First-principles data

- Mg3SeTe2 in Cc, calcium substituting for magnesium (CaMg) (site 1 of 3), sublattice concentration 1/18: HSE06 calculated widest gap near the Fermi level 3.180 eV, calculated gap between filled and empty levels 3.180 eV
- KTlPb2Br6 in R3, sulfur substituting for bromine (SBr) (site 1 of 2), sublattice concentration 1/18: HSE06 calculated widest gap near the Fermi level 2.058 eV, calculated gap between filled and empty levels 0.897 eV, net spin moment of the cell 1 μB, largest spin moment on one atom 0.413 μB
- Na2TaBiO6 in R3: r2SCAN calculated widest gap near the Fermi level 1.788 eV, calculated gap between filled and empty levels 1.788 eV
- Al2Te2ClI in Cm: HSE06+D3(BJ) calculated widest gap near the Fermi level 2.623 eV, calculated gap between filled and empty levels 2.623 eV
- AgGaTe2 in I-42d, Be substituting for Ga, 1 in 8: HSE06 calculated widest gap near the Fermi level 1.273 eV, calculated gap between filled and empty levels 0.000 eV [experiment: undoped AgGaTe2 (I-42d): band gap 1.36 eV]
- PbN2S2 in P2_12_12_1, neutral antisite sulfur on the lead sublattice (SPb), 40-site supercell: B1WC calculated widest gap near the Fermi level 1.461 eV, calculated gap between filled and empty levels 1.461 eV
- TeBr4 in C2/c, neutral He interstitial, 30-atom cell: HSE06+D3(BJ) calculated widest gap near the Fermi level 2.930 eV, calculated gap between filled and empty levels 2.930 eV
- KGeTaS5 in P-1, hafnium substituting for tantalum (HfTa), sublattice concentration 1/6: OFR2 calculated widest gap near the Fermi level 1.277 eV, calculated gap between filled and empty levels 0.000 eV
- Sc4In2Al2ON7 in R3m, distant pair: LAK calculated widest gap near the Fermi level 1.659 eV, calculated gap between filled and empty levels 0.000 eV
- InGa3Se4, neutral gallium vacancy defect (VGa) (site 1 of 3) in a sheet, 32-site supercell: HISS calculated widest gap near the Fermi level 1.816 eV, largest spin moment on one atom 0.097 μB
- CdSnGe2O7 in Imma, Sb substituting for Ge (site 1 of 2), 1 in 8: PBEsol calculated widest gap near the Fermi level 0.568 eV, calculated gap between filled and empty levels 0.000 eV
- CsFeCl4 in Pnma, neutral iron vacancy defect (VFe), 24-site supercell: PBEsol calculated widest gap near the Fermi level 0.578 eV, calculated gap between filled and empty levels 0.578 eV
- Cd4Hg2SeTe5 in P3m1, neutral tellurium vacancy defect (VTe) (site 1 of 5), 36-site supercell: optB88-vdW calculated widest gap near the Fermi level 0.348 eV, calculated gap between filled and empty levels 0.348 eV
- Pb2SeTe in R3m, arsenic substituting for selenium (AsSe), sublattice concentration 1/7: MGGAC calculated widest gap near the Fermi level 0.869 eV, calculated gap between filled and empty levels 0.000 eV [experiment: undoped PbSe0.5Te0.5 (alloy, Fm-3m): band gap 0.3 eV (300 K, optical gap)]
- ZnGeO3 ilmenite, manganese substituting for germanium (MnGe), sublattice concentration 1/8: HSE06 calculated widest gap near the Fermi level 4.402 eV, calculated gap between filled and empty levels 4.402 eV, net spin moment of the cell 3 μB, largest spin moment on one atom 2.750 μB
- K2CrOF5 in Cmcm, sulfur substituting for fluorine (SF) (site 2 of 3), 5% S-doped: HSE06 calculated widest gap near the Fermi level 2.304 eV, calculated gap between filled and empty levels 2.304 eV, net spin moment of the cell 5 μB, largest spin moment on one atom 2.517 μB